First-principles data

scandium aluminum nitride (Sc3Al2N5) in No. 166, +1.2% isotropic strain within the (0001) plane | vdW-DF-cx | theoretical minimum direct band gap: 1.612 eV
argutite (GeO2), +1% isotropic strain within the (001) plane | HSE06 | theoretical minimum direct band gap: 3.081 eV [experiment: unstrained GeO2 (rutile, P42/mnm): band gap = 4.68 eV (10 K, optical absorption)]